hybrid DFT (HSE06) predicts that orthorhombic Ba2InTe5Y (Cmc21) has a volume of 36.9 Å³ per atom. Measurements on it find a volume of 35.49 Å³/atom (153 K, diffraction).
vdW-DF2 gives ReO3-type scandium fluoride a volume of 17.1 Å³ per atom. Measurements on ScF3 (Pm-3m) find a volume of 16.15 Å³/atom (300 K, diffraction).
hybrid DFT (HSE06) predicts that cryolite (sodium hexafluoroaluminate) has a volume of 11.9 Å³ per atom. In experiments on it, the volume is 11.72 Å³/atom (diffraction).
DFT (PBE) gives α-ThSi2-type lanthanum disilicide a volume of 21.8 Å³ per atom.
rVV10 gives B2 RuAl (Pm-3m) a volume of 13.8 Å³ per atom. In experiments on it, the volume is 13.39 Å³/atom (diffraction).
r2SCAN+rVV10 predicts that WOCl4 (I4) has a volume of 23.1 Å³ per atom. Experiment gives it a volume of 23.94 Å³/atom (diffraction).
r2SCAN+D4 gives hexagonal ReB2 (P63/mmc) a volume of 9.0 Å³ per atom. Experiment gives it a volume of 9.08 Å³/atom (diffraction).
LAK gives orthorhombic nickel orthovanadate (Cmce) a volume of 10.9 Å³ per atom. Experiment gives Ni3V2O8 (Cmce) a volume of 10.70 Å³/atom (diffraction).
BLYP gives orthorhombic zinc monoarsenide a volume of 21.7 Å³ per atom. In experiments on it, the volume is 19.46 Å³/atom (100 K, diffraction).
rev-vdW-DF2 gives orthorhombic heptachromium tricarbide a volume of 9.3 Å³ per atom. Experimentally, Cr7C3 (Pnma) has a volume of 9.63 Å³/atom (diffraction).
MS2 predicts that zircon-type ytterbium orthovanadate has a volume of 12.9 Å³ per atom. Measurements on YbVO4 (I41/amd) find a volume of 12.87 Å³/atom (diffraction).
PBE+D3 predicts that MgBr2 (P-3m1) has a volume of 26.4 Å³ per atom.
r2SCANh gives orthorhombic lithium magnesium phosphate (Pnma) a volume of 9.9 Å³ per atom. In the lab, LiMgPO4 (Pnma) shows a volume of 10.05 Å³/atom (diffraction).
r2SCAN+D3 predicts that hcp Ho (P63/mmc) has a volume of 31.0 Å³ per atom. When it is measured, the volume is 31.12 Å³/atom (diffraction).
revPBE+D3 predicts that monoclinic aluminum bromide (P21/c) has a volume of 31.9 Å³ per atom. Experimentally, it has a volume of 34.16 Å³/atom (293 K, diffraction).
B3LYP predicts that O3-lithium cobalt oxide has a volume of 8.1 Å³ per atom. Experimentally, it has a volume of 8.04 Å³/atom (298 K, diffraction).
vdW-DF3-opt2 gives zincblende magnesium sulfide a volume of 22.7 Å³ per atom. In experiments on MgS (Fm-3m), the volume is 17.61 Å³/atom (diffraction).
BEEF-vdW predicts that Tl3CuNb2Se12 (P21/c) has a volume of 29.7 Å³ per atom. Experiment gives it a volume of 26.09 Å³/atom (175 K, diffraction).
rev-vdW-DF2 predicts that tetragonal As2Na2OTi2 (I4/mmm) has a volume of 17.8 Å³ per atom.
hybrid DFT (HSE06) predicts that tetragonal pentaniobium trisilicide (I4/mcm) has a volume of 15.9 Å³ per atom. In the lab, it shows a volume of 15.91 Å³/atom (diffraction).
revPBE gives columbite cobalt niobate a volume of 11.8 Å³ per atom. As measured, it has a volume of 11.32 Å³/atom (diffraction).
r2SCAN+D4 predicts that cubic Fe2SnV (Fm-3m) has a volume of 13.6 Å³ per atom. In the lab, it shows a volume of 13.23 Å³/atom (diffraction).
rev-vdW-DF2 gives orthorhombic Bi3CsSe5 (Pnma) a volume of 32.6 Å³ per atom. Experiment gives Bi3CsSe5 (Pnma) a volume of 32.86 Å³/atom (293 K, diffraction).
hybrid DFT (HSE06) predicts that NaCl-type strontium oxide has a volume of 17.1 Å³ per atom. In the lab, it shows a volume of 17.18 Å³/atom (diffraction).